DFT results

cubic uranium nitride
functional: rVV10
lattice constant a: 4.926 Å
lab value: a = 4.89 Å (rocksalt, 300 K)

CuFeSe₂ (copper iron selenide) (space group P4̄2m), with r2SCAN cell and atomic positions
functional: CAM-B3LYP
theoretical least direct gap: 4.13 eV

DyVO4 (space group I41/amd)
functional: AM05
lattice constant a: 7.125 Å
lattice constant c: 6.233 Å
lab value: a = 7.148, c = 6.308 Å (powder)

orthorhombic lanthanum gallate
functional: HSE06+D3
formation energy: -2.93 eV/atom

double perovskite Ca₂AlNbO₆
functional: DFT-r2SCAN
electronic permittivity: 4.24

alpha-pentatantalum trisilicide (space group I4/mcm)
functional: vdW-DF3-opt2
formation energy: -0.60 eV/atom
lab value: formation enthalpy = -335.4 kJ/mol, or -0.4345 eV/atom

scheelite strontium tungstate (space group I4₁/a)
functional: PBE+U
remark: the highest of several in any direction
LO phonon at Γ: 870 cm⁻¹

Si₂ON₂ (disilicon dinitride oxide) (space group Cmc2₁)
functional: DFT (LDA)
formation energy: -1.97 eV/atom
lab value: formation enthalpy = -888 kJ/mol (powder, 298.15 K, Knudsen-cell mass spectrometry)

CsAg₅Te₃ (space group P4₂/mnm)
functional: BEEF-vdW
formation energy: -0.31 eV/atom

covellite copper(II) sulfide
functional: revPBE
magnetic moment: 0.00 μB/atom

half-Heusler lithium zinc nitride, with r2SCAN cell and atomic positions
functional: G0W0 and the Wannier-Mott model, for the lowest exciton, which may be dark or indirect
remark: with the binding by the Wannier–Mott model
theoretical optical gap: 1.97 eV
lab value: band gap = 1.98 eV (photoacoustic spectroscopy)

monoclinic chromium(III) chloride
functional: MS2
spin moment of Cr: 2.64 μB
lab value: CrCl3 (hexagonal): ordered moment = 2.7 μB (for Cr, neutron diffraction)

Pd (space group Fm-3m)
functional: vdW-DF2
spin moment of Pd: 0.35 μB

RhSi (rhodium silicide) (space group P2₁/c)
functional: DFT-r2SCAN
lattice constant a: 4.564 Å
lattice constant c: 5.591 Å
cell angle β: 114.80 degrees
lab value: a = 4.588, b = 4.568, c = 5.535 Å (on the paper's own axes)

C15 ZrCo2 (space group Fd-3m)
functional: rev-vdW-DF2
formation energy: -0.36 eV/atom
lab value: formation enthalpy = -107 kJ/mol (298 K, direct synthesis calorimetry)

demicheleite-(I) (bismuth sulfoiodide), structure relaxed with r2SCAN+rVV10
functional: evGW0
theoretical band gap: 2.79 eV
lab value: band gap = 1.59 eV

portlandite calcium hydroxide
functional: revPBE
remark: without LO-TO splitting
highest zone-center phonon: 3743 cm-1
lab value: highest zone-centre phonon = 3645 cm⁻¹ (brucite type, powder, infrared spectroscopy)

cryolite-type potassium hexafluoroyttrate (space group P2₁/c)
functional: SCAN
lattice constant a: 6.260 Å
lattice constant b: 6.542 Å
lattice constant c: 10.717 Å
cell angle β: 124.08 degrees
lab value: a = 6.338, b = 6.543 Å (single crystal, single-crystal X-ray diffraction, on the paper's own axes)

C15 ZrCr₂
functional: BEEF-vdW
formation energy: -0.02 eV/atom

orthorhombic germanium disulfide
functional: vdW-DF2
volume: 28.2 Å³/atom
lab value: volume = 24.82 Å³/atom (diffraction)

InBr (indium(I) bromide) (space group Cmcm)
functional: DFT-PBE
static dielectric constant: 46.4
lab value: static permittivity = 34.7

CoF2 (space group P42/mnm)
functional: B3LYP
volume: 12.0 Å³/atom
lab value: volume = 11.68 Å³/atom (diffraction)

Ca₂CuO₃ (dicalcium cuprate) (space group Immm)
functional: revPBE+D3
isotropic shear modulus: 67.4 GPa
isotropic Young's modulus: 170 GPa
isotropic Poisson's ratio: 0.257
elastic constant C11: 180 GPa
elastic constant C12: 32.3 GPa
elastic constant C13: 43.0 GPa

rhombohedral cesium germanium iodide, structure relaxed with r2SCAN+rVV10
functional: HSE06 with spin-orbit coupling
theoretical least direct gap: 0.97 eV
lab value: band gap = 1.6 eV

scheelite-type CaMoO4 (space group I41/a)
functional: DFT-PBEsol
remark: of the electrons alone, at long wavelengths
refractive index: 2.02
birefringence: 0.0116
lab value: refractive index = 1.974 (powellite, tetragonal, at 589 nm), size of the birefringence = 0.011 (powellite, at 589 nm)

Sc₅Si₃ (space group P6₃/mcm)
functional: PBE+D3
volume: 18.9 Å³/atom

titanium aluminum carbide 312 MAX phase
functional: HSEsol
Debye temperature: 839 K
lab value: Debye temperature = 765 K (312 MAX phase, calorimetric)

scheelite hafnium germanate
functional: HSE06+D3
lattice constant a: 4.829 Å
lattice constant c: 10.421 Å
lab value: a = 4.849 Å (scheelite, X-ray diffraction)

La₂O₂Te (lanthanum oxytelluride) (space group I4/mmm), with r2SCAN cell and atomic positions
functional: LAK
theoretical band gap: 2.52 eV

AlSb (aluminum antimonide) (space group F4̄3m)
functional: revPBE+D3
remark: of the electrons alone, at long wavelengths
refractive index: 3.35
birefringence: 0.000
lab value: refractive index = 3.4 (approximate)

SrMg3SiN4 (space group I41/a)
functional: vdW-DF2
volume: 13.1 Å³/atom
lab value: volume = 12.40 Å³/atom (293 K, diffraction)

Ba2YInSe5 (space group Cmc21)
functional: vdW-DF3-opt2
theoretical band gap: 1.00 eV
lab value: band gap = 2.31 eV (powder, diffuse reflectance)